Relaxed structures from a DFT study of Bi on As's site in As2Te3 (C2/m)

They can include metastable forms and reference structures, such as a clean host or a free molecule. Learned potentials proposed many of the starting structures, and made any amorphous part.

A periodic cell (As19BiTe30), relaxed in r2SCAN+rVV10:
50
Lattice="-0.8559 0 9.9521 7.3066 -10.0542 0.0239 7.3066 10.0542 0.0239" pbc="T T T"
Te 5.368 -6.029 0.359
Te 5.387 -2.009 0.372
Te 12.733 0.003 0.394
Te 5.387 2.015 0.37
Te 5.368 6.037 0.357
As 10.156 -4.027 1.42
As 2.861 -2.007 1.435
As 10.218 0.004 1.43
As 2.86 2.009 1.433
As 10.155 4.033 1.42
Te 7.43 -7.932 2.723
Te 7.463 -3.953 2.708
Te 7.51 0.003 2.721
Te 7.461 3.958 2.705
Te 7.424 7.94 2.717
Te 3.766 0.002 3.311
Te 3.618 -4.024 3.394
Te 11.001 -2.017 3.385
Te 10.997 2.024 3.386
Te 3.626 4.028 3.392
As 8.43 -5.969 4.191
As 8.515 -1.992 4.215
As 8.511 1.996 4.214
As 8.421 5.975 4.186
Bi 1.143 0 4.528
As 5.306 -6.016 5.777
As 5.304 -1.999 5.756
As 12.564 0.005 5.805
As 5.302 2.004 5.754
As 5.297 6.024 5.773
Te 10.121 -4.021 6.598
Te 2.815 -2.045 6.574
Te 10.091 0.003 6.62
Te 2.813 2.049 6.576
Te 10.128 4.028 6.596
Te 6.309 -4 7.25
Te 6.303 0.003 7.242
Te 6.304 4.006 7.244
Te 6.29 -8.046 7.265
Te 6.287 8.051 7.26
As 3.594 -4.061 8.615
As 10.873 -2.012 8.582
As 3.565 0.001 8.552
As 10.874 2.019 8.582
As 3.594 4.066 8.615
Te 8.372 -6.022 9.614
Te 8.37 -2.006 9.633
Te 1.056 0.001 9.608
Te 8.371 2.011 9.632
Te 8.37 6.026 9.612

A periodic cell (As19BiTe30, charge -2), relaxed in r2SCAN+rVV10 with forces of up to 0.12 eV/Å left:
50
Lattice="-0.8559 0 9.9521 7.3066 -10.0542 0.0239 7.3066 10.0542 0.0239" pbc="T T T"
Te 5.348 -1.985 0.346
Te 12.705 0.006 0.285
Te 5.346 1.993 0.346
Te 5.431 6.036 0.349
Te 5.432 -6.033 0.351
As 10.191 -3.926 1.396
As 10.191 3.93 1.399
As 2.834 -1.962 1.514
As 10.219 0.002 1.45
As 2.832 1.964 1.512
Te 7.515 -7.855 2.811
Te 7.519 7.86 2.808
Te 7.607 -3.873 2.887
Te 7.607 3.879 2.887
Te 7.698 -0.001 3.005
Te 4.005 0.003 3.163
Te 11.253 -1.994 3.337
Te 11.248 1.993 3.343
Te 3.768 -4.028 3.409
Te 3.767 4.03 3.412
As 8.595 -5.936 4.295
As 8.596 5.941 4.295
As 8.842 -2.005 4.406
As 8.836 2.007 4.408
Bi 1.179 0.004 4.645
As 4.908 -1.987 5.641
As 12.983 0.001 5.615
As 4.895 1.988 5.635
As 5.087 -6.029 5.662
As 5.097 6.029 5.664
Te 9.963 -4.012 6.618
Te 9.954 4.022 6.621
Te 2.483 -2.068 6.687
Te 9.826 0.001 6.73
Te 2.471 2.068 6.693
Te 6.156 -3.957 7.034
Te 6.156 3.951 7.03
Te 5.996 0.005 7.101
Te 6.153 -8.019 7.209
Te 6.169 8.023 7.207
As 10.786 -1.884 8.415
As 10.774 1.891 8.413
As 3.454 0.001 8.549
As 3.648 -4.077 8.766
As 3.646 4.079 8.761
Te 8.376 -5.946 9.676
Te 8.315 -1.988 9.723
Te 8.306 1.989 9.727
Te 8.377 5.947 9.68
Te 0.956 0 9.753

A periodic cell (As19BiTe30), relaxed in r2SCAN+rVV10:
50
Lattice="-0.8559 0 9.9521 7.3066 -10.0542 0.0239 7.3066 10.0542 0.0239" pbc="T T T"
Te 5.372 -6.07 0.369
Te 12.688 0 0.421
Te 5.375 6.07 0.368
Te 5.442 -2.172 0.499
Te 5.441 2.171 0.498
As 10.143 -3.99 1.426
As 10.162 -0.001 1.401
As 10.139 3.99 1.421
As 2.862 -2.051 1.46
As 2.859 2.045 1.458
Te 7.472 -4.029 2.746
Te 7.439 -0.001 2.701
Te 7.469 4.027 2.743
Te 7.506 -8.031 2.792
Te 7.504 8.033 2.787
Te 3.643 -4.063 3.381
Te 10.933 -2 3.381
Te 3.674 -0.001 3.384
Te 10.929 2 3.381
Te 3.649 4.059 3.38
As 8.461 -1.991 4.206
As 8.458 1.988 4.205
As 8.49 -6.001 4.264
As 1.213 -0.002 4.257
As 8.483 6 4.261
As 5.256 -2.091 5.665
As 5.259 2.092 5.667
As 5.319 -6.055 5.791
As 12.654 0.001 5.799
As 5.316 6.054 5.791
Te 2.771 -2.125 6.485
Te 10.154 -0.001 6.547
Te 2.773 2.123 6.485
Te 10.138 -3.991 6.619
Te 10.14 3.991 6.617
Te 6.364 -0.004 7.029
Te 6.298 -4.026 7.241
Te 6.299 4.026 7.244
Te 6.324 -8.058 7.284
Te 6.324 8.057 7.281
As 3.586 -4.086 8.592
As 10.886 -2.001 8.586
Bi 3.607 -0.002 8.578
As 10.885 1.999 8.586
As 3.589 4.083 8.591
Te 8.366 -6.026 9.632
Te 8.353 -2.001 9.594
Te 8.35 1.997 9.594
Te 8.361 6.026 9.627
Te 0.88 -0.001 9.782

A periodic cell (As39BiTe60), relaxed in r2SCAN+rVV10:
100
Lattice="-14.6132 0 -0.0479 -6.4507 10.0542 -9.9761 -6.4507 -10.0542 -9.9761" pbc="T T T"
Te -14.78 0.001 -19.602
As -17.324 0.003 -18.53
Te -12.716 -2.179 -17.164
Te -12.714 2.184 -17.163
Te -19.925 0.002 -17.096
Te -23.673 -0.002 -16.656
Te -16.407 -2.017 -16.594
Te -16.407 2.019 -16.595
As -11.617 -4.089 -15.613
As -18.855 -2.007 -15.573
As -18.854 2.014 -15.572
As -11.613 4.093 -15.611
Bi -11.685 0.002 -15.312
As -15.102 -4.039 -14.382
As -22.41 -2.021 -14.404
As -15.148 -0.005 -14.373
As -22.411 2.014 -14.408
As -15.101 4.03 -14.381
Te -17.547 -4.03 -13.362
Te -17.585 -0.002 -13.352
Te -17.547 4.027 -13.365
Te -10.219 -6.05 -13.308
Te -10.232 -2.065 -13.309
Te -10.231 2.065 -13.31
Te -10.217 6.049 -13.306
Te -14.01 -6.045 -12.866
Te -21.314 -4.021 -12.877
Te -14.03 -2.014 -12.869
Te -21.337 -0.003 -12.902
Te -14.03 2.011 -12.867
Te -21.312 4.015 -12.882
Te -14.011 6.039 -12.864
As -9.31 -8.058 -11.371
As -16.631 -6.052 -11.409
As -16.644 -2.021 -11.411
As -9.334 -0.003 -11.389
As -16.646 2.015 -11.414
As -16.631 6.047 -11.41
As -9.311 8.053 -11.376
As -9.297 -4.081 -11.339
As -9.29 4.075 -11.333
Te -11.847 -8.053 -10.297
Te -19.158 -6.021 -10.342
Te -11.857 -4.039 -10.303
Te -19.168 -2.004 -10.331
Te -11.868 0 -10.313
Te -19.168 1.999 -10.335
Te -11.852 4.032 -10.303
Te -19.16 6.017 -10.343
Te -11.847 8.049 -10.297
Te -15.674 -8.036 -9.663
Te -15.662 -4.015 -9.684
Te -8.361 -1.998 -9.652
Te -15.66 0.003 -9.686
Te -15.662 4.019 -9.686
Te -15.675 8.038 -9.661
Te -8.346 -6.019 -9.633
Te -8.358 2.001 -9.648
Te -8.345 6.024 -9.634
As -18.222 -8.034 -8.565
As -10.9 -6.03 -8.557
As -18.189 -4.012 -8.609
As -10.898 -2.009 -8.576
As -18.178 0.003 -8.595
As -10.895 2.013 -8.574
As -18.19 4.02 -8.613
As -10.901 6.034 -8.559
As -18.225 8.04 -8.564
Te -13.492 -6.03 -7.117
Te -6.2 -3.946 -7.121
Te -13.509 -2.008 -7.125
Te -6.196 0.003 -7.103
Te -13.507 2.017 -7.126
Te -6.203 3.952 -7.125
Te -13.491 6.035 -7.118
Te -17.301 -6.011 -6.652
Te -17.305 6.01 -6.655
Te -9.978 -4.01 -6.628
Te -17.269 -2.001 -6.646
Te -9.986 0 -6.629
Te -17.268 2.002 -6.647
Te -9.975 4.013 -6.625
As -12.418 -4.01 -5.602
As -5.108 -1.985 -5.59
As -12.432 0.005 -5.616
As -5.108 1.993 -5.593
As -12.416 4.019 -5.6
As -15.941 -4.014 -4.403
As -8.653 -2.005 -4.385
As -15.932 -0.001 -4.404
As -8.654 1.998 -4.387
As -15.941 4.01 -4.401
Te -11.102 -2.009 -3.372
Te -11.102 2.008 -3.372
Te -3.758 0 -3.323
Te -14.852 -2.013 -2.89
Te -7.571 -0.002 -2.869
Te -14.851 2.011 -2.888
As -10.193 -0.004 -1.396
Te -12.729 -0.001 -0.326

A periodic cell (As19BiTe30), relaxed in HSE06:
50
Lattice="-0.8559 0 9.9521 7.3066 -10.0542 0.0239 7.3066 10.0542 0.0239" pbc="T T T"
Te 5.348 -6.032 0.337
Te 5.349 6.039 0.335
Te 5.355 -2.006 0.356
Te 12.718 0.003 0.357
Te 5.355 2.013 0.354
As 10.159 -4.013 1.41
As 2.864 -2.003 1.443
As 10.242 0.004 1.428
As 2.863 2.006 1.441
As 10.157 4.018 1.41
Te 7.459 -7.919 2.739
Te 7.49 -3.944 2.7
Te 7.538 0.002 2.706
Te 7.486 3.949 2.694
Te 7.456 7.924 2.735
Te 3.788 0.001 3.29
Te 3.612 -4.038 3.374
Te 10.99 -2.01 3.375
Te 10.987 2.016 3.375
Te 3.619 4.041 3.372
As 8.447 -5.954 4.184
As 8.524 -1.986 4.196
As 8.52 1.991 4.194
As 8.439 5.959 4.181
Bi 1.19 0.001 4.514
As 5.299 -6.021 5.789
As 5.282 -2.008 5.78
As 12.551 0.004 5.826
As 5.279 2.014 5.777
As 5.292 6.028 5.784
Te 10.138 -4.014 6.607
Te 2.814 -2.028 6.588
Te 10.082 0.005 6.623
Te 2.812 2.033 6.589
Te 10.144 4.021 6.607
Te 6.267 0.004 7.248
Te 6.28 -8.045 7.259
Te 6.285 -4.006 7.259
Te 6.282 4.012 7.253
Te 6.277 8.049 7.255
As 3.584 -4.065 8.634
As 10.858 -2.005 8.572
As 3.535 0.001 8.57
As 10.859 2.012 8.572
As 3.584 4.07 8.634
Te 8.389 -6.014 9.636
Te 8.389 -1.987 9.64
Te 1.062 0.002 9.63
Te 8.389 1.991 9.637
Te 8.389 6.018 9.634

A periodic cell (As19BiTe30), relaxed in DD-RSH-CAM:
50
Lattice="-0.8559 0 9.9521 7.3066 -10.0542 0.0239 7.3066 10.0542 0.0239" pbc="T T T"
Te 5.36 -6.033 0.346
Te 5.36 6.04 0.344
Te 5.371 -2.006 0.366
Te 12.73 0.003 0.368
Te 5.371 2.013 0.364
As 10.147 -4.012 1.414
As 2.853 -2.004 1.442
As 10.227 0.004 1.431
As 2.853 2.006 1.441
As 10.146 4.017 1.414
Te 7.456 -7.931 2.729
Te 7.483 -3.944 2.697
Te 7.533 0.002 2.707
Te 7.479 3.948 2.691
Te 7.453 7.937 2.725
Te 3.8 0.001 3.302
Te 3.619 -4.038 3.381
Te 11.001 -2.011 3.382
Te 10.998 2.018 3.382
Te 3.626 4.04 3.379
As 8.441 -5.96 4.192
As 8.524 -1.987 4.213
As 8.52 1.992 4.211
As 8.432 5.964 4.188
Bi 1.18 0.001 4.532
As 5.301 -6.021 5.777
As 5.288 -2.007 5.764
As 12.549 0.004 5.812
As 5.285 2.013 5.761
As 5.293 6.028 5.771
Te 10.126 -4.017 6.601
Te 2.81 -2.032 6.585
Te 10.068 0.005 6.617
Te 2.807 2.038 6.585
Te 10.132 4.024 6.601
Te 6.281 -8.046 7.265
Te 6.291 -4.006 7.261
Te 6.272 0.004 7.252
Te 6.287 4.013 7.255
Te 6.278 8.05 7.261
As 3.599 -4.062 8.627
As 10.87 -2.006 8.571
As 3.55 0.002 8.566
As 10.871 2.013 8.571
As 3.598 4.067 8.626
Te 8.381 -6.018 9.626
Te 8.376 -1.986 9.632
Te 1.051 0.001 9.621
Te 8.376 1.99 9.629
Te 8.381 6.021 9.625
